Calculated properties

Within r2SCAN+rVV10, MgZn2P2 (magnesium zinc phosphide) (#137) is found to have a mean atomic volume of 19.4 A^3/atom.

Within GGA-PBE, Cs2MnI4 (cesium manganese iodide) (#11) is found to have a mean atomic volume of 51.9 A^3/atom.

Within HSEsol, RaBaTe2 (radium barium telluride) (#123) is found to have a mean atomic volume of 37.6 A^3/atom.

LaBC8 (#12) was studied in GGA-PBE, where its mean atomic volume equals 11.8 A^3/atom.

Within r²SCAN, MgZrRu2 (Fm-3m) is found to have a mean atomic volume of 16.0 A^3/atom.

Within r2SCAN+D4, PtICl (C2/c) is found to have a mean atomic volume of 29.3 A^3/atom.

SrMgSi (strontium magnesium silicide) (#62) was studied in GGA-PBE, where its mean atomic volume equals 25.5 A^3/atom.

Within r²SCAN, KAu2As4 (Fddd) (no spin) is found to have a mean atomic volume of 27.3 A^3/atom.

TiMnRh2 intermetallic (#123) was studied in r²SCAN, where its mean atomic volume equals 14.3 A^3/atom.

NaMnO2 (Pmmn) was studied in GGA-PBE, where its mean atomic volume equals 11.2 A^3/atom. In experiments on it, the volume is 10.84 Å³/atom (diffraction).

Within r²SCAN, L12 Al3Mg is found to have a mean atomic volume of 17.3 A^3/atom.

Fe2NiSi2 (iron nickel silicide) (#12) was studied in r²SCAN, where its mean atomic volume equals 10.8 A^3/atom.

NeLiBr (#186) was studied in r2SCAN+D4, where its mean atomic volume equals 20.8 A^3/atom.

Within r²SCAN, LuRuGe (Pnma) is found to have a mean atomic volume of 17.8 A^3/atom. Experiment gives it a volume of 17.81 Å³/atom (diffraction).

Ac2CoNpO7 (actinium cobalt neptunium oxide) (#74) was studied in r²SCAN, where its mean atomic volume equals 15.1 A^3/atom.

Ag2Ni2TiO5 (Pm) was studied in r2SCAN+U, where its mean atomic volume equals 11.8 A^3/atom.

Within r2SCAN+U, Fe4GaMoO8 (iron gallium molybdenum oxide) (#8) is found to have a mean atomic volume of 11.1 A^3/atom.

YbPtP (ytterbium platinum phosphide) (#187) was studied in r²SCAN, where its mean atomic volume equals 19.1 A^3/atom.

calcite CaCO3 (R-3c) was studied in r2SCAN+rVV10, where its mean atomic volume equals 12.1 A^3/atom. In the lab, CaCO3 (R-3c) shows a volume of 12.29 Å³/atom (298 K, diffraction).

NaAsF4 (#18) was studied in r²SCAN, where its mean atomic volume equals 15.0 A^3/atom.

Te (#139) was studied in GGA-PBE, where its mean atomic volume equals 32.5 A^3/atom. As measured, Te (P3221) has a volume of 33.77 Å³/atom (diffraction).

Within r²SCAN, TaOF3 (#82) is found to have a mean atomic volume of 13.6 A^3/atom.

Within r²SCAN, LiLuW2O8 (P2/c) is found to have a mean atomic volume of 11.9 A^3/atom.

LaMnSi3 (lanthanum manganese silicide) (#107) was studied in r²SCAN, where its mean atomic volume equals 18.1 A^3/atom.

Within r2SCAN+rVV10, Li3NdC (lithium neodymium carbide) (#99) is found to have a mean atomic volume of 21.6 A^3/atom.

Within GGA-PBE, LuNa2IO6 (#146) is found to have a mean atomic volume of 14.0 A^3/atom.

Within r²SCAN, ThSe2O7 (#14) (no spin) is found to have a mean atomic volume of 15.3 A^3/atom.

NdBi2AuO4 (neodymium bismuth gold oxide) (#123) was studied in r²SCAN, where its mean atomic volume equals 17.6 A^3/atom.

Within r²SCAN, Ag7O8 (silver oxide) (#225) is found to have a mean atomic volume of 16.0 A^3/atom.

BaYFe3O7 (barium yttrium iron oxide) (#149) was studied in r²SCAN, where its mean atomic volume equals 14.5 A^3/atom.

AgO (silver oxide) (#194) was studied in GGA-PBE, where its mean atomic volume equals 13.9 A^3/atom. As measured, AgO (C2/c) has a volume of 13.33 Å³/atom (diffraction).

Within r²SCAN, Na2TiO3 (sodium titanium oxide) (#15) is found to have a mean atomic volume of 10.6 A^3/atom.